First-principles data

According to r²SCAN+rVV10, KTe2 (I4/mmm, tetragonal) has a calculated bandgap energy of 0.00 eV.
According to TASK, BaGa2SiS6 (P1) has a calculated difference between the minimum direct gap and the fundamental gap with the TASK functional of 0.12 eV.
According to r²SCAN+DMFT at 600 K with a fixed double counting, TmFe4Si2 (Pnnm, orthorhombic) has a relative change in resistivity for a tenfold reduction in the assumed scattering rate of 5 % and a paramagnetic DMFT electronic thermal conductivity at 600 K of 8.9 W m⁻¹ K⁻¹.
According to r2SCAN, Zr4Nb4Ni (Cmcm, orthorhombic) has a G of 31 GPa and a Young modulus of 87 GPa.
According to r²SCAN+U, BeV2O6 (C2, monoclinic) has a crystallographic density D_x of 2.74 g cm⁻³ and an energy relative to competing phases of 0 meV/atom.
At the r2SCAN level, Cr2O5 (C2/c) shows a volume per atom of 9.5 Å3/atom.
According to r²SCAN+DMFT at 600 K, Sm2MnN2 (I4/mmm, tetragonal) (double counting: following, bands: r2scan, kelvin: 600) has a relative change in resistivity for a tenfold reduction in the assumed scattering rate of 40 %, a thermoelectric power factor S²σ of the paramagnetic phase at 600 K from DMFT of 2.1 μW/(cm K²) and a paramagnetic DMFT electronic thermal conductivity at 600 K of 9.7 W m⁻¹ K⁻¹.
According to r2SCAN, TiVFe4Ge2 (R-3m, rhombohedral) has a crystallographic density D_x of 8.03 g cm⁻³, an energy relative to competing phases of 92 meV/atom, a cohesion energy of 4.68 eV atom⁻¹ and a density of states at the Fermi energy of 0.43 per eV per atom.
At the r²SCAN+rVV10 level, HgZn2Be7Te10 (C2, monoclinic) shows a volume per atom of 24.7 Å3/atom.
According to r²SCANh, Ag2HgSiTe4 (I-42m) has a calculated bandgap energy of 0.71 eV.
According to r²SCAN+U, Ba2ZnMoO6 (Fm-3m, cubic) has a heat of formation of -2.57 eV atom⁻¹.
At the r2SCAN level, Ta3Os (Pm-3n) shows a net magnetization of 0.00 μB per atom.
At the r2SCAN level, Pr2NiSn4 (Pnma, orthorhombic) shows a crystallographic density D_x of 7.66 g cm⁻³, an energy relative to competing phases of -15 meV/atom and a density of states at the Fermi energy of 0.44 per eV per atom.
At the r²SCAN+rVV10 level, Zn2GaAl (R-3m, rhombohedral) shows a plasma energy along the b direction of 9.35 eV, a c-axis plasma frequency of 10.06 eV and a plasma frequency maximized over polarization directions of 10.06 eV.
At the r²SCAN+rVV10 level, the Co2AlRh3S8 (11-23) surface (R3m, rhombohedral) shows a specific surface energy of 1.11 J/m².
At the r2SCAN level, the AgCu2VSe4 (001) surface (P-42m, tetragonal) shows a specific surface energy of 0.38 J/m².
According to DD-r²SCANH with spin-orbit coupling, CsGeH3 (P21/m, monoclinic) has a calculated bandgap energy of 4.09 eV.
According to r2SCAN, the (0001) surface of Au2In3 (P-3m1) has a specific surface energy of 0.40 J/m².
According to r2SCAN, MgSiSe3 (Cm, monoclinic) has a G of 14 GPa and a Young modulus of 36 GPa.
According to r²SCAN's bands fitted to HSE06's (with spin-orbit coupling), ZnSb2 (P21/c) (temperature: 600, bands: hse06, carriers: electrons, doping: 19) has a SOC-included HSE06 gap of the input bands of 0.80 eV.
At the r²SCAN+rVV10 level, HgGaGeSi4As3 (P1) shows a volume per atom of 22.2 Å3/atom.
According to r²SCAN+rVV10, In8TeS7 (R3m, rhombohedral) has a net magnetization of 0.00 μB per atom.
At the Boltzmann equation in r²SCAN level, Cs2NaLiHfO4 (P-1, triclinic) (temperature: 300) shows a lattice thermal conductivity (κ_xx + κ_yy + κ_zz)/3 at 300 K in r2SCAN of 0.78 W m⁻¹ K⁻¹, a minimum principal component of κ_ph(300 K) from the BTE at the r²SCAN level of 0.67 W m⁻¹ K⁻¹, a max/min LTC anisotropy at 300 K (DFT-r2SCAN + BTE) of 1.37, an average phonon broadening relative to mode frequency at 300 K from the BTE with the r2SCAN functional of 5.60 % and a fraction of the phonon thermal conductivity carried by interband tunneling at 300 K (r2SCAN BTE) of 36.00 %.
According to r2SCAN, the Cr2BeSi3 (11-20) surface (P3112, trigonal) has a specific surface energy of 1.99 J/m².
At the r²SCAN+rVV10 level, RbInP (C2/m) shows a crystallographic density D_x of 4.19 g cm⁻³, an energy relative to competing phases of 23 meV/atom and a cohesion energy of 2.85 eV atom⁻¹.
Experiment gives CuRhO2 (R-3m) a band gap of 1.9 eV (3-layer polytype, powder, absorption edge in diffuse reflectance). At the HSE06 level, delafossite CuRhO2 (R-3m, rhombohedral) shows a calculated smallest valence-to-conduction band separation at the same k-point of 3.01 eV and a calculated band gap including spin-orbit coupling of 2.28 eV.
According to r²SCAN+rVV10, In2Al2GeTe4 (C2, monoclinic) has a calculated bandgap energy of 1.65 eV.
At the Boltzmann equation in PET-MAD, on a structure that the potential relaxed and DFT didn't level, K10Mg4Ge4S17 (F222, orthorhombic) (temperature: 300) shows an average phonon linewidth-to-frequency ratio at 300 K from the Boltzmann transport equation with a machine-learned interatomic potential of 10.36 %.
At the Boltzmann equation in r²SCAN+rVV10 level, RbSr10SnSb9 (Iba2) (temperature: 300) shows an average lattice thermal conductivity at 300 K from the Boltzmann transport equation with r2SCAN of 0.41 W m⁻¹ K⁻¹, a minimum principal component of κ_ph(300 K) from the BTE at the r²SCAN level of 0.39 W m⁻¹ K⁻¹, a max/min LTC anisotropy at 300 K (DFT-r2SCAN + BTE) of 1.08, a mode-averaged phonon linewidth normalized by frequency at 300 K in r2SCAN with van der Waals corrections of 3.5 % and a proportion of κ_lat due to interband phonon tunnelling at 300 K (r2SCAN with vdW interactions) of 54 %.
At the r²SCAN+U+rVV10 level, LiMg2FeO4 (Pmn21, orthorhombic) shows a calculated bandgap energy of 3.61 eV.
At the r²SCAN+U level, neodymium oxytungstate (C2/c, monoclinic) (remark: 4f levels left out) shows a calculated bandgap energy of 3.25 eV.
According to r2SCAN, Sc7HfIr16Al8 (Fm-3m, cubic) has a r2SCAN full-QHA average linear CTE at 300 K of 7.8 10⁻⁶/K, a fraction of the positive contribution to thermal expansion canceled by modes with negative Grüneisen parameters at 300 K (r2SCAN) of 0.00 % and a thermal stress coefficient on Si (CTE from r2SCAN) of 1.82 MPa/K.